formula, symmetry, system, method, remark, result, experimental value
ZnCdIn₄Se₈ (zinc cadmium indium selenide), No. 5, -, PBEsol, -, electron band mass 0.09 mₑ, -
1T-PtSe2, P-3m1, -, PBE+D3(BJ), -, mean atomic volume 19.8 Å^3/atom, volume = 20.18 Å³/atom (diffraction)
PdSe2, Pa-3, "Au substituting for Pd, 1 in 8", r²SCAN, -, mean density of states in a window of roughly ±0.4 eV centred on EF 0.541 states/eV per atom, -
cubic SrF2, Fm-3m, "(111) surface, 16.9 Å film", rSCAN, -, E_vac − E_CBM 1.08 eV, -
Ta₃NbAs₄P₄, No. 8, -, PET-MAD-S 1.6 (machine-learned potential), -, Hill shear modulus 87.63 GPa; E_VRH 215.2 GPa; maximum phonon frequency at Γ (simulation cell) 379.0 1/cm; ΔH_mix relative to NbAsP (Cm) and TaAsP (Cm) 3.533 meV per atom, -
Sn₂Pb₂P₂BrCl, No. 10, -, PBEsol, -, bulk modulus B0 47 GPa, -
ordered Ga₀.₈Al₀.₂P, No. 82, "(100) face, film thickness 17.4 Å", HSE06@PBE, -, calculated direct band gap 2.011 eV, -
NbS2, -, sheet, PBEsol, -, vacuum work function 5.40 eV, -
ordered In₀.₇₅Ga₀.₂₅N, No. 156, "V_N⁰ (site 3 of 4), 32-atom cell, μi = μi(pure element)", SevenNet-l3i5 (machine-learned potential), -, energy of formation 1.88 eV, -
CsInTe₃ (cesium indium telluride), No. 14, -, PET-OMat-S (machine-learned potential), -, mean atomic volume 46.4 Å^3/atom, -
InScO₃ (indium scandium oxide), No. 161, "(11-20) face, film thickness 8.1 Å", PBEsol, -, specific surface energy 1.41 J/m^2, -
TaNbC2, P4/mmm, "neutral Ta vacancy, 32-atom cell", RPBE, -, mean density of states in a window of roughly ±0.4 eV centred on EF 0.323 states/eV per atom, -
BaSr₃Ag₈As₈ (barium strontium silver arsenide), No. 139, -, PET-OMAD-S (machine-learned potential), -, mean atomic volume 21.8 Å^3/atom, -
wurtzite ZnSe, -, "Al_Zn, 8.33% Al doping, +2% biaxial strain in the (0001) plane", PBE, -, calculated largest eigenvalue gap in the neighborhood of the Fermi level 1.061 eV; calculated energy gap between occupied and unoccupied states 0.000 eV, "undoped ZnSe (wurtzite, P63mc): band gap = 2.8 eV (300 K, direct)"
SnO (tin oxide), No. 31, -, LDA, -, E_form -1.29 eV/atom, "SnO (romarchite, P4/nmm): formation enthalpy = -280.71 kJ/mol"
Al₄PSbAs₂, No. 82, -, GFN1-xTB (tight binding), -, Hill shear modulus 27.61 GPa; E_VRH 73.21 GPa; maximum phonon frequency at Γ (simulation cell) 400.5 1/cm; Voigt-Reuss-Hill Poisson ratio ν_VRH 0.326; estimated Vickers hardness (empirical correlation) 4.169 GPa; longitudinal wave velocity of the polycrystalline aggregate 5.292 km/s, -
ordered Cd₀.₅Mg₀.₅S, No. 156, "(11-20) face, film thickness 6.1 Å", HSE06@PBE, -, E_vac − E_CBM 3.32 eV, -
In₂NAs, No. 156, "(11-20) face, film thickness 3.9 Å", PET-MAD-S 1.6 (machine-learned potential), -, specific surface energy 0.32 J/m^2, -
hydrophilite (CaCl₂), -, -, PET-OMat-S (machine-learned potential), -, mean atomic volume 29.1 Å^3/atom, volume = 28.09 Å³/atom (diffraction)
Zn₂InGaAl₂O₈, No. 12, -, PBE, -, calculated energy gap 2.57 eV, -
cristobalite-type AlPO₄, No. 82, "(100) face, film thickness 5.1 Å", PBE0@PBE, -, E_vac − E_CBM 1.92 eV, -
MnO, R-3m, "N substituting for O, 1 in 14", r²SCAN, -, calculated largest eigenvalue gap in the neighborhood of the Fermi level 1.665 eV; calculated energy gap between occupied and unoccupied states 0.000 eV, undoped MnO (Fm-3m): band gap = 3.6 eV
In4Ga2Se5S, Cm, "sheet, 2 layers", r2SCAN+D4, doubtful, ionization potential 5.81 eV, -
LiFe6Si2Ge2, R3m, -, LAK, doubtful: it includes the strain energy of another functional's geometry, ΔH_mix relative to LiFe₆Ge₄ (R-3m) and LiFe₆Si₄ (R-3m) 12.44 meV per atom, -
GaAlNP, No. 156, "(11-20) face, film thickness 7.0 Å", LDA, -, ionization potential 5.53 eV, -
WMo₃S₆Se₂, No. 25, "Br_Se, 1 out of 4", r2SCAN+D3(BJ), -, cell parameter a 3.200 Å; lattice parameter b 12.56 Å; lattice constant c 5.548 Å; ⟨d⟩ from the doped site to its 3 NNs 2.624 Å; change in average atomic volume 0.143 %, -
Ti₂Ga intermetallic, No. 194, "(10-10) face, film thickness 11.6 Å", PBE, -, calculated energy gap 0.00 eV, -
Ru2Al3, I4/mmm, "Ga substituting for Al (next to 9 Al and 5 Ru), 1 in 27", r²SCAN, -, ΔE_sub 0.63 eV, -
AgBiTeCl2, Cmcm, -, PBEsol, -, mean atomic volume 27.7 Å^3/atom, -
Li₂PtF₆ (lithium platinum fluoride), No. 136, "(001) face, film thickness 4.6 Å", LDA, -, ionization potential 6.71 eV, -
cerussite (PbCO₃), No. 62, "(010) face, film thickness 5.2 Å", PBE, -, calculated energy gap 3.76 eV, bulk PbCO3 (Pnma): band gap = 4.4 eV
Nb₂O₅ (niobium oxide), No. 59, "(010) face, film thickness 19.3 Å", CHGNet 0.3.0 (machine-learned potential), -, specific surface energy 0.44 J/m^2, -